Within Stillinger-Weber (force field), Cd3S2Te (Cm, #8) (Cm-ordered) is found to have an energy relative to the Imm2 ordering of 0.001 meV/atom.
ZnLuAlSe4 (I-4, #82) (at 1 GPa) was studied in GGA-PBEsol, where its relative volume variation equals -12.84 %.
La3In2Ge4 (C2/m) was studied in PET-OMAD-S (machine-learned potential), where its volume per atom equals 24.6 Å^3/atom.
Within GGA-PBEsol, Mn2Ga3 (P-3m1, #164) (-3.6% biaxial strain parallel to (0001)) is found to have an a of 3.945 Å, a c of 4.997 Å, a density of 7.867 g/cc, a mean distance to the closest neighbouring atom of 2.403 Å, a shortest Ga nearest-neighbour distance of 2.352 Å and a first-shell Ga bond distance (max.) of 2.961 Å.
Sn2S3Te (P3m1, #156) was studied in HSE06+D3(BJ), where its theoretical band gap E_g equals 0.00 eV.
Within GGA-PBEsol, Fr9SbP2 (Immm, #71) (remark: doubtful: the gap is so narrow that the bands may be crossed or inverted) is found to have a theoretical band gap E_g of 0.07 eV.
Within MS-PBEl, Ag2Al2S3Te (C2, #5) (uniaxial strain ∥ [001]: +1.6%) is found to have a conduction-band effective mass of 0.22 mₑ.
RuIr6Ni (P4/mmm, #123) was studied in SevenNet-0 (machine-learned potential), where its volume per atom equals 14.1 Å^3/atom.
Sc2Ti2WAl3 (I-4m2) was studied in HSE, where its volume per atom equals 17.3 Å^3/atom.
Within HSE06+D3(BJ), C14H12O8S4 (P-1, #2) (uniaxial strain ∥ [001]: -1%) is found to have a theoretical band gap E_g of 1.62 eV.
Within GGA-PBEsol, Ge5S6 (C2/m, #12) is found to have a density of 4.376 g/cc, a mean distance to the closest neighbouring atom of 2.523 Å, an a of 6.345 Å, a lattice parameter b of 11.00 Å, a c of 6.390 Å and a β (conventional cell) of 109.1 deg.
Mn4FeAl5 (P4/mmm, #123) was studied in PET-OMat-S (machine-learned potential) (remark: doubtful: it relaxed to a cell whose proportions differ from the given one's by over 8%), where its ΔH_f equals -0.30 eV per atom.
Within LDA, YPd2P2 (P4/nmm, #129) is found to have a near-Fermi-level density of states (DOS, window half-width ≈ 0.2 eV) of 0.289 states/eV per atom.
Within HSE06+D3, silver tetrachloroaurate (C2/m, #12) is found to have an a of 7.536 Å, a lattice parameter b of 6.832 Å, a c of 7.521 Å, a density of 4.438 g/cc, a mean distance to the closest neighbouring atom of 2.342 Å and a β (conventional cell) of 120.3 deg.
Within GGA-PBEsol, CrCu2 (I4/mmm, #139) (in the unit cell of CrAu2) is found to have a mean distance to the closest neighbouring atom of 2.774 Å and an average distance from the Cu site to its 10 nearest neighbors of 2.787 Å.
Within TM, Mg3Ga3Si2SbO14 (P321, #150) is found to have a m_h* (harmonic average over directions) of 3.207 mₑ.
TeSe3O (P1, #1) (uniaxial strain ∥ [010]: +4.5%) was studied in r²SCAN (remark: doubtful: the cells may differ in a second way, such as a distortion that only some of them made, so their differences needn't come from the stated change), where its theoretical direct band gap equals 1.674 eV.
EuLi4P3 (P4/mmm) was studied in optPBE-vdW, where its near-Fermi-level density of states (DOS, window half-width ≈ 0.2 eV) equals 0.511 states/eV per atom, its spin polarization ratio near the Fermi energy equals 42.51 % and its maximum atom-resolved spin moment equals 6.468 μB.
Within GGA-PBEsol, Pd7In (I4/mmm) (at 2.5 GPa) is found to have a volume per atom of 14.9 Å^3/atom.
Within CHGNet 0.3.0 (machine-learned potential), Au2InGa2 (P63/mmc, #194) (uniaxial strain ∥ [0001]: +3%) is found to have an energy difference ΔE with respect to the unstrained lattice of 0.727 meV/atom and an axial stress under uniaxial loading (tensile positive) of 0.174 GPa.
gallium ferrite (P63/mmc, #194) (up-up-down-down antiferromagnetic order) was studied in GGA-PBEsol, where its maximum atom-resolved spin moment equals 4.059 μB and its energy difference E − E(ferromagnetic start) equals -3.243 meV per Fe atom. Experimentally, FeGaO3 (Pna21) has an ordered moment of 4.5 μB (for Fe, Fe2 site).
Within r²SCAN, Na3Sc3Ga2N6 (P-6, #174) (+1.6% (0001) biaxial strain, out-of-plane dimension fixed) is found to have a theoretical band gap E_g of 0.20 eV.
tungsten trisulfide (P-421m, #113) was studied in GGA-PBEsol, where its near-Fermi-level density of states (DOS, window half-width ≈ 0.4 eV) equals 0.528 states/eV per atom.
Al4SiO8 (C2/m, #12) (-3.6% biaxial strain parallel to (001)) was studied in mBJ, where its theoretical band gap E_g equals 7.23 eV. As measured, unstrained Al4SiO8 (mullite, Pbam) has a band gap of 7.7 eV (single crystal, electron energy loss).